Calculated properties

## Ca₃Mg₂Au₂P₄ (space group P3̄m1)
DFT-r2SCAN results
atomic volume: 21.2 A^3/atom

## beta-TiCu₃
DFT-PBEsol results
atomic volume: 12.5 A^3/atom

## LaCoZn3 (space group Pm-3m)
DFT-PBEsol results
atomic volume: 18.8 A^3/atom

## Mn₃Co₄Ga (space group P4/mmm)
MACE-MPA-0 (machine-learned potential) results
atomic volume: 11.9 A^3/atom

## infinite-layer LaNiO₂, under uniaxial strain of +1.6% in the [001] direction
DFT-PBEsol results
remark: doubtful
atomic volume: 12.8 A^3/atom

## thiogallate-type cadmium aluminum selenide
SevenNet-0+D3(BJ) (machine-learned potential) results
atomic volume: 25.2 A^3/atom
measured: volume 25.20 Å³/atom (diffraction)

## HfTaSe₃Te (space group Pm)
rVV10 results
atomic volume: 25.4 A^3/atom

## pyrite-type lead dioxide, under uniaxial strain of +3% in the [111] direction
SevenNet-0 (machine-learned potential) results
atomic volume: 13.7 A^3/atom
measured: unstrained PbO2 (P42/mnm): volume 13.88 Å³/atom (diffraction)

## Co3In2 (space group P4/mmm)
MACE-MPA-0 (machine-learned potential) results
atomic volume: 14.5 A^3/atom

## Co₂Pt₂PdNi (space group P4mm), biaxially strained by -1.5% in the (001) plane
DFT-PBEsol results
atomic volume: 12.6 A^3/atom

## TiCu7 (space group P-6m2)
SevenNet-l3i5 (machine-learned potential) results
atomic volume: 12.4 A^3/atom

## CaZrIrAl (space group F-43m)
WC results
atomic volume: 17.8 A^3/atom